| Formula | Symmetry | Case | Theory | Remark | Result | expt. |
|---|---|---|---|---|---|---|
| CuCr<sub>2</sub>Mn<sub>2</sub>O<sub>8</sub> | Cmce, No. 64 | - | r²SCAN | - | maximum spin magnetic moment on a single atom 3.980 μB | - |
| tetragonal lithium indate | - | - | r²SCAN | - | lowest zone-centre optic mode frequency (negative when imaginary) 129.3 1/cm | - |
| LiPSe2 | Cc | +1.6% biaxial strain in the (100) plane | GGA-PBE | - | computed lowest direct bandgap 1.101 eV | - |
| ordered TaW<sub>0.5</sub>Mo<sub>0.5</sub>Se<sub>4</sub> | P3m1, No. 156 | biaxial ε<sub>∥</sub> = +1.5%, (0001) plane | LDA | doubtful | density of states within about 0.4 eV of the Fermi energy 0.355 states/eV per atom | - |
| ideal β-cristobalite germanium oxide | - | - | AM05 | - | computed electronic band gap 2.12 eV | GeO2 (rutile, P42/mnm): optical gap = 5.35 eV (direct-allowed transition) |
| NaCl-type thallous iodide | - | +1% equibiaxial strain in (001), other strain components zero | r²SCAN | - | mean electronic dielectric constant ε<sub>∞</sub> 4.972 | unstrained TlI (Cmcm): electronic permittivity = 7.7 (square of refractive index, labelled sodium D line) |
| GeBi<sub>2</sub>Te<sub>4</sub> | - | free-standing 2D crystal, uniaxial strain ε<sub>xx</sub> = -1%, x ∥ shortest lattice vector | SCAN | doubtful | E<sub>vac</sub> − E<sub>CBM</sub> 4.29 eV | - |
| TaMo<sub>3</sub>As<sub>4</sub> | P-6m2, No. 187 | - | GGA-PBEsol | - | computed electronic band gap 0.00 eV | - |
| ZnSiO3 | Imm2 | -2% biaxial strain in the (010) plane | GGA-PBEsol | - | atomic volume 8.5 Å³ per atom | unstrained ZnSiO3 (C2/c): volume = 11.05 Å³/atom (diffraction) |
| BaIn4 | I4/mmm | - | GGA-PBE | - | computed electronic band gap 0.00 eV | - |
| BaHfN<sub>2</sub> | R3m, No. 160 | biaxial ε<sub>∥</sub> = -1.2%, (0001) plane | LDA | - | strain energy per atom 3.575 meV per atom; average in-plane stress (tensile positive) -2.627 GPa | - |
| PtPdSe<sub>2</sub>S<sub>2</sub> | - | free-standing 2D crystal, biaxial in-plane strain ε = -0.8% | AM05 | - | m<sub>e</sub>* 0.55 m0 | - |
| AuZn3 | R-3m | - | PET-OMAD-S (machine-learned potential) | without LO-TO splitting | highest phonon wavenumber at q = 0 (without LO–TO splitting) 197 1/cm | - |
| Heusler Ru2TiSn | Fm-3m | - | LDA | - | atomic volume 14.7 Å³ per atom | - |
| FePdPt<sub>2</sub> | Pmmm, No. 47 | - | MACE-MPA-0 (machine-learned potential) | - | formation enthalpy -0.18 eV/atom | - |
| VSnSe<sub>3</sub>S | - | free-standing 2D crystal, biaxial in-plane strain ε = -0.8% | GGA-PBE | - | work function Φ 5.45 eV | - |